Computed values

compound, space group, system, experimental value, functional, computed band gap [eV]
GaCu2Mg, No. 225, -, -, GGA-PBEsol, 0.0
BaSrPdGa, R3m, at 4 GPa, -, HSE, 0.0
ZrLi4S4, No. 121, -, -, HSE12s, 3.9
LiAuCa, No. 44, under 1.5 GPa, "LiAuCa (Pnma) at ambient pressure: band gap = 0 eV (metallic, no gap)", rVV10, 0.0
Ta2AlLuO8, No. 65, -, -, rSCAN, 3.0
Mn4BeSe2Te3, No. 8, with the lattice vectors of BeCd4Se2Te3, -, r²SCAN, 0.9
GaSnSe3, P-31m, +0.75% biaxial strain in the (0001) plane, -, HSE06+D3(BJ), 0.5
Sn8SSe6Te, Cmmm, -, -, HSE, 0.0